Crystal & Symmetry & System & experimental value & Functional & Calculated band gap [eV] \\
\hline
YCuP & P-62m & - & - & r2SCAN+SOC & 0.00 \\
intermetallic Ru$_{3}$PtNi$_{2}$ & P3m1 & - & - & vdW-DF & 0.00 \\
AuAlS2 & C2/c & -1.5% biaxial strain in the (001) plane & - & DD-r2SCANH & 1.76 \\
wurtzite-derived Mg$_{2}$SbN$_{3}$ & Cmc2$_{1}$ & -2.4% uniaxial deformation along [001] & - & r2SCAN meta-GGA & 1.94 \\
CsRb$_{2}$MgBr$_{5}$ (cesium rubidium magnesium bromide) & Immm & - & - & HSE06 hybrid DFT & 4.98 \\
RbAgTe & P4/nmm & - & - & DFT-LDA & 0.77 \\
kotulskite (palladium monotelluride) & P6$_{3}$/mmc & +2.4% uniaxial deformation along [1-100] & unstrained PdTe (P63/mmc): band gap 0 eV (a metal, no gap) & v2-sregTM & 0.00 \\
NaYRuH$_{6}$ (sodium yttrium ruthenium hydride) & F-43m & ε$_{biax}$ = -1.6% in the (111) plane & - & WC & 2.49 \\
ScBiSb$_{2}$Te$_{6}$ & R3m & - & - & rSCAN & 0.67 \\
Ga2SeI4 & I4/mmm & - & - & HSE06 hybrid DFT & 1.73 \\
BeTe & F-43m & +2.4% biaxial strain in the (110) plane, other dimensions held & unstrained BeTe (zinc blende, F-43m): band gap 2.8 eV (300 K, indirect, optical reflection) & HSE06 hybrid DFT & 2.69 \\
CsLaO$_{2}$ (cesium lanthanum oxide) & P6$_{3}$/mmc & lattice fixed to that of FrLaO$_{2}$ & - & HSE06 hybrid DFT & 4.18 \\